First-principles data

| Formula | Symmetry | Case | Method | Remark | Atomic volume [Å^3/atom] | experiment |
|---|---|---|---|---|---|---|
| C5Nb2Si3 | I-4m2, tetragonal | - | MACE-MPA-0 (machine-learned potential) | - | 11.9 | - |
| Ce2HfO6 | P-3m1 | - | MACE-MPA-0 (machine-learned potential) | - | 12.7 | - |
| niobium vanadium silicide NbV2Si | Ama2, orthorhombic | (100)-plane biaxial strain: -0.5% | DFT (PBEsol) | - | 13.8 | - |
| intermetallic Ru2PtNiAl4 | P4mm, tetragonal | - | mBEEF | - | 12.9 | - |
| TiZr2N | Immm | - | DFT (PBEsol) | - | 16.4 | - |
| yttrium lutetium oxide YLuO3 | Pnma, orthorhombic | - | MACE-MPA-0 (machine-learned potential) | - | 13.6 | - |
| intermetallic CoNi5Ir | I4mm, tetragonal | - | DFT (r2SCAN) | - | 11.3 | - |
| tetragonal double perovskite strontium iron niobate | - | - | DFT (r2SCAN) | not the ground state | 12.5 | - |
| Sr2TeI2 | R-3m | - | r2SCAN+D3(BJ) | - | 42.1 | - |
| intermetallic FeNi | Pmma, orthorhombic | - | EAM (force field) | - | 11.4 | FeNi (P4/mmm): volume = 11.49 Å³/atom (diffraction) |
| Co3Al4 | I4/mmm | - | MEAM (force field) | doubtful: it relaxed to a cell whose proportions differ from the given one's by over 8% | 12.6 | - |
| intermetallic VPd3 | P6_3/mmc, hexagonal | - | DFT (r2SCAN) | - | 14.5 | VPd3 (I4/mmm): volume = 14.34 Å³/atom (diffraction) |
| silver aluminum gallium telluride Ag4Al3GaTe8 | Cm, monoclinic | -4.5% uniaxial strain parallel to [001] | DFT (PBEsol) | - | 29.7 | - |
| fcc elemental iron | - | - | DFT (PBEsol) | - | 10.1 | volume = 11.58 Å³/atom (diffraction) |
| O9P8 | R-3m, rhombohedral | - | rev-vdW-DF2 | - | 12.8 | - |
| magnesium mercury zinc sulfide MgHg2Zn2S5 | C222_1, orthorhombic | - | DFT (r2SCAN) | - | 22.6 | - |
| copper zirconium phosphide CuZrP2 | P4/nmm, tetragonal | under 3 GPa | r2SCAN+D3(BJ)-ATM | - | 14.6 | - |
| Hf2NbAl | Cmcm | - | hybrid DFT (HSE06) | - | 19.4 | - |
| Al2As3Ga2N | Cm, monoclinic | - | GFN1-xTB (tight binding) | - | 19.7 | - |
| zirconium nickel germanide ZrNiGe | P4/nmm, tetragonal | under 5 GPa | PET-OMAD-S (machine-learned potential) | - | 15.0 | - |
| lanthanum iridium silicide LaIrSi2 | Cmcm, orthorhombic | - | DFT (PBEsol) | - | 19.0 | - |
| intermetallic Ni8CuRhAl10 | I4/mmm, tetragonal | (001)-plane biaxial strain: +1.5% | DFT (PBEsol) | - | 12.1 | - |
| carborundum (SiC) | I-4, tetragonal | - | DFT (r2SCAN) | - | 10.8 | SiC (R3m): volume = 10.35 Å³/atom (diffraction) |
| NaHf2Cl6 | P-31m | - | hybrid DFT (HSE06) | - | 24.7 | - |
| BaNbO6PbTi | I4/mmm, tetragonal | - | DFT (PBEsol) | - | 12.8 | - |
| trirutile-type manganese(II) antimonate | - | - | DFT (r2SCAN) | not the ground state | 11.7 | MnSb2O6 (P321): volume = 11.75 Å³/atom (diffraction) |
| tungstic oxide (WO3) | Pbcn, orthorhombic | (001)-plane biaxial strain: -3% | DFT (r2SCAN) | - | 13.1 | unstrained WO3 (P21/c): volume = 13.22 Å³/atom (diffraction) |
| lithium tantalum oxide LiTaO2 | P6_3/mmc, hexagonal | - | DFT (r2SCAN) | - | 9.5 | - |
| BaAsTe2F | C2/m | - | HSE06+D3(BJ) | - | 27.5 | - |
| S2Se3TeZn6 | Pm, monoclinic | - | DFT (r2SCAN) | - | 22.5 | - |
| copper bismuth oxide CuBiO2 | Pma2, orthorhombic | under 5 GPa | rev-vdW-DF2 | - | 13.9 | - |
| rubidium mercury thallium chloride RbHgTlCl6 | P312, trigonal | - | DFT (r2SCAN) | - | 32.8 | - |